Q: What does PBEsol give for BaSrAg2Se3 (Cm)?
A: The V/N is 26 Å^3/atom.

Q: What does r²SCANh give for KIrTe<sub>2</sub> (#164)?
A: The V/N is 28 Å^3/atom.

Q: What does LDA give for Si<sub>3</sub>GeCl<sub>8</sub> (#6)?
A: The V/N is 25 Å^3/atom.

Task: estimate the LDA result for MgSnN<sub>2</sub> (magnesium tin nitride) (#122).
Answer: V/N 13 Å^3/atom

Task: estimate the vdW-DF-cx result for SnIrF<sub>6</sub> (#148).
Answer: V/N 14 Å^3/atom

Q: What does r2SCAN give for NbRh<sub>2</sub>Zn (#123)?
A: The V/N is 15 Å^3/atom.

Q: What does LDA give for LN-type zinc metatitanate ((0001)-plane biaxial strain: +1.5%)?
A: The V/N is 10 Å^3/atom.

Task: estimate the HSE06 result for Ag<sub>2</sub>ZnSiO<sub>4</sub> (#7) ((001)-plane biaxial strain: +1.5%).
Answer: V/N 13 Å^3/atom
Measurements on unstrained Ag2ZnSiO4 (Pc) find a volume of 12.98 Å³/atom (diffraction).